As measured, bulk CdSnP2 (I-42d) has a band gap of 1.17 eV. The (110) surface of chalcopyrite cadmium tin phosphide [I4̄2d] (thickness t = 6.3 Å) was studied in HSE06@PBE, where its calculated smallest direct gap equals 1.287 eV.
Within DFT (PBE), substitutional Al (AlRu) in face-centered cubic ruthenium (1/27 substitution) is found to have a cell length a of 3.812 angstrom, an average distance from the impurity site to the 12 nearest atoms of 2.742 angstrom and a change in average atomic volume of 0.319 %.
The (010) surface of Cd₄SSe₃ [Cm] (thickness t = 8.7 Å) was studied in HSE06@PBE, where its conduction band minimum below the vacuum level equals 4.15 eV.
The (112̄0) surface of Ga₂AlN₃ (gallium aluminum nitride) [P3m1] (thickness t = 7.9 Å) was studied in DFT (LDA) (remark: doubtful: it includes the strain energy of another functional's geometry), where its surface energy equals 2.26 J/m².
Within DFT (PBE), I substituting for Se in rock-salt PbSe [Fm-3m] (6.25% I) is found to have a calculated E_LUMO − E_HOMO of 0.000 eV.
Within DFT (LDA), YIn₃N₄ (yttrium indium nitride) [Cmmm] (remark: doubtful: it includes the strain energy of another functional's geometry) is found to have an enthalpy of formation of -0.53 eV atom⁻¹.
When bulk MgSe (zinc blende, F-43m) is measured, the band gap is 4.05 eV (300 K). The (001) surface of rock-salt MgSe [Fm-3m] (13.6 Å film) was studied in HSE06@PBE, where its calculated smallest direct gap equals 3.084 eV.
Within DFT (PBE), Na₂LiCo₃O₆ (sodium lithium cobalt oxide) [C2/m] is found to have a Debye temperature derived from elastic moduli of 658.7 K.
Sc₄MgZnO₈ (scandium magnesium zinc oxide) [F4̄3m] was studied in DFT (PBEsol), where its speed of sound (longitudinal, polycrystalline) equals 8.054 km/s, its polycrystalline shear wave velocity equals 4.351 km/s and its Debye temperature derived from elastic moduli equals 634.3 K.
A 2D sheet of WSeTe [P3̄m1] (layer count 2) was studied in HSE06@PBE, where its calculated energy band gap equals 1.58 eV.
MgCd3ZnTe5 [R3m] was studied in DFT (PBEsol), where its me* equals 0.08 m0.
Within DFT (PBE), a sheet of HfSe2 (under +1% of biaxial strain in its plane) is found to have an ionization potential of 5.57 eV.
The (110) surface of HfTiN₂ (hafnium titanium nitride) [P4/mmm] (thickness t = 6.6 Å) was studied in DFT (PBEsol), where its vacuum work function equals 2.50 eV.
Within DFT (PBEsol), the (100) surface of CaNiGeH [P4/nmm] (thickness t = 3.9 Å) is found to have a slab thickness d between the centres of the outermost atoms of 3.010 angstrom and a separation of the closest pair of atoms of 2.226 angstrom.
Within DFT (PBE), substitutional Sb on the Sn site (SbSn) in SnSi₅ (tin silicide) [I4̄m2] (1/5 substitution) (remark: doubtful: it includes the strain energy of another functional's geometry) is found to have a substitution energy E_sub of 0.52 eV.
In the lab, Ag (Fm-3m) shows a mean surface energy of 1.14 J/m² (crystal-vapor). The (111) surface of Ag [Fm-3m] (14.0 Å film) was studied in SevenNet-0 (machine-learned potential), where its surface energy equals 0.73 J/m².
Within DFT (LDA), Hf₄TlSn₂ intermetallic [Cmmm] is found to have an electronic DOS in a window of about ±0.4 eV centered on the Fermi energy of 0.542 states/eV per atom.
A 2D sheet of ZrSSe [R3m] (layer count 3) was studied in DFT (LDA) (remark: doubtful), where its conduction band minimum below the vacuum level equals 6.08 eV.
Within DFT (PBEsol), the (10-10) surface of Ti3Nb3Bi2 [R32] (8.7 Å film) is found to have a surface energy of 1.62 J/m².
PdNiBi₂ intermetallic [P3̄m1] was studied in DFT (PBEsol), where its cell volume per atom equals 20.5 A^3/atom.
The (010) surface of YSc₂In₂N₅ (yttrium scandium indium nitride) [Imm2] (thickness t = 9.2 Å) was studied in DFT (PBE), where its ionization potential equals 3.71 eV.
Within DFT (PBE), substitutional Ga on the Zn site (GaZn) (site 1 of 3) in Zn₃InAlO₆ (zinc indium aluminum oxide) [R3m] (1/12 substitution) is found to have a calculated largest energy gap near the Fermi level of 1.329 eV and a calculated E_LUMO − E_HOMO of 0.000 eV.
Within DFT (PBE), substitutional W on the Ta site (WTa) in Pb₂AlTaO₆ (lead aluminum tantalum oxide) [P4/mmm] (1/4 substitution) is found to have a cell length a of 3.986 angstrom, a c of 7.873 angstrom, an average distance from the impurity site to the 6 nearest atoms of 1.966 angstrom and a change in average atomic volume of -0.468 %.
The (110) surface of PbGe [F-43m] (13.7 Å film) was studied in DFT (PBE), where its average nearest-neighbor distance equals 2.777 angstrom, its slab thickness d between the centres of the outermost atoms equals 12.06 angstrom and its separation of the closest pair of atoms equals 2.750 angstrom.
Within SevenNet-0 (machine-learned potential), the neutral Sb vacancy (VSb) (site 1 of 5) in Ga₂Al₃Sb₅ (gallium aluminum antimonide) [R3m] (supercell size: 30 atoms, reference: pure elements) is found to have a ΔEf of 1.72 eV.
The (001) surface of SnF2 [P41212] (6.3 Å film) was studied in DFT (PBEsol), where its ionization potential equals 5.53 eV.
The neutral O vacancy (VO) (site 3 of 3) in Sn₃GeO₈ [Cmmm] (supercell size: 24 atoms, reference: pure elements) was studied in DFT (PBE), where its ΔEf equals 3.75 eV.
Within DFT (PBEsol), a (0001) film of Mg3Sn (about 13 Å thick, with Cd for the outermost Mg) is found to have an average nearest-neighbor distance of 3.088 angstrom, a distance between the outermost atomic planes of 10.37 angstrom and a distance from a substituted site to the nearest host atom in the film of 3.134 angstrom.
Within DFT (PBE), the (100) surface of orthorhombic TiNiSi [Pnma] (6.2 Å film) is found to have an average nearest-neighbor distance of 2.358 angstrom, a slab thickness d between the centres of the outermost atoms of 5.765 angstrom and a separation of the closest pair of atoms of 2.233 angstrom.
In experiments on NiO (R-3m), the band gap is 4.0 eV (powder, O K-edge x-ray emission and absorption) and the ordered moment is 2 μB (rhombohedral, for Ni, neutron diffraction). nickel oxide [R3̄m] was studied in PBE0, where its calculated largest energy gap near the Fermi level equals 5.267 eV, its calculated E_LUMO − E_HOMO equals 5.267 eV and its largest on-site spin moment equals 1.645 μB.
Within DFT (PBEsol), TaNbN₂ (tantalum niobium nitride) [P6̄m2] is found to have a cell length a of 2.951 angstrom and a c of 5.530 angstrom.
Within DFT (PBEsol), the (010) surface of Ge₂BiSbTe₅ [Cm] (thickness t = 6.1 Å) is found to have an ionization potential of 4.48 eV.